Computed values

Q: What does HSE06+BSE give for CuAlCOCl4 (space group P-1) (+1% uniaxial strain along [100])?
A: The binding energy of the first direct exciton is 3.178 eV and the E_opt (first bright exciton) is 2.456 eV.

Task: estimate the HSE06+BSE result for NaHTe (space group P2_1/m).
Answer: binding energy of the first direct exciton 0.473 eV

Q: What does G0W0+BSE give for CdH4O2Br2 (space group C2/m)?
A: The binding energy of the first direct exciton is 0.697 eV and the n_BSE(589 nm) is 1.741.

Task: estimate the HSE06+BSE result for TlHF2 (space group R-3m).
Answer: binding energy of the first direct exciton 1.004 eV and n_BSE(589 nm) 1.780

Q: What does HSE06+BSE give for ordered Cs0.5K0.5Br (space group R-3m)?
A: The binding energy of the first direct exciton is 0.880 eV, the E_opt (first bright exciton) is 4.520 eV and the n_BSE(589 nm) is 1.802.

Q: What does HSE06+BSE give for Y2VBiO8 (space group I-4m2)?
A: The binding energy of the first direct exciton is 1.099 eV and the E_opt (first bright exciton) is 2.493 eV.

Q: What does HSE06+BSE give for polar orthorhombic hafnium(IV) oxide (space group Pca2_1) (+1% [100] uniaxial strain, lateral dimensions fixed)?
A: The binding energy of the first direct exciton is 0.556 eV and the n_BSE(589 nm) is 2.245.
In the lab, unstrained HfO2 (phase not stated) shows a refractive index of 2.08 (at 600 nm, 298 K).

Task: estimate the HSE06+BSE result for PNO (space group I2_12_12_1).
Answer: binding energy of the first direct exciton 0.996 eV, E_opt (first bright exciton) 6.229 eV and n_BSE(589 nm) 1.867

Q: What does HSE06+BSE give for indium tribromide (InBr3) (space group C2/m)?
A: The binding energy of the first direct exciton is 1.005 eV, the E_opt (first bright exciton) is 3.311 eV and the n_BSE(589 nm) is 2.149.

Q: What does HSE06+BSE give for dilithium oxide (Li2O) (space group Pnma) (+1.2% (001) biaxial strain)?
A: The binding energy of the first direct exciton is 0.937 eV, the E_opt (first bright exciton) is 6.442 eV and the n_BSE(589 nm) is 1.812.
Measurements on unstrained Li2O (cubic, Fm-3m) find a refractive index of 1.644 (at 589 nm, 298 K).

Task: estimate the HSE06+BSE result for TiP2O6F2 (space group P-3m1).
Answer: binding energy of the first direct exciton 1.395 eV, E_opt (first bright exciton) 3.295 eV and n_BSE(589 nm) 1.849

Task: estimate the HSE06+BSE result for arsenious oxide (As2O3) (space group R3m).
Answer: binding energy of the first direct exciton 0.503 eV, E_opt (first bright exciton) 4.031 eV and n_BSE(589 nm) 1.986
In experiments on As2O3 (Fd-3m), the refractive index is 1.748 (powder, at 589 nm, grain immersion).

Q: What does G0W0+BSE give for scheelite-type scandium orthovanadate (-0.75% (001) biaxial strain)?
A: The binding energy of the first direct exciton is 0.788 eV, the E_opt (first bright exciton) is 3.621 eV and the n_BSE(589 nm) is 2.403.

Task: estimate the HSE06+BSE result for ordered Si0.5Ge0.5O2 (space group P1).
Answer: binding energy of the first direct exciton 1.175 eV, E_opt (first bright exciton) 5.418 eV and n_BSE(589 nm) 1.707

Q: What does G0W0+BSE give for ordered CsPbBr0.5Cl2.5 (space group Cm)?
A: The binding energy of the first direct exciton is 0.840 eV, the E_opt (first bright exciton) is 4.489 eV and the n_BSE(589 nm) is 1.941.

Task: estimate the HSE06+BSE result for InVO4 (space group F-43m).
Answer: binding energy of the first direct exciton 2.609 eV, E_opt (first bright exciton) 3.240 eV and n_BSE(589 nm) 1.745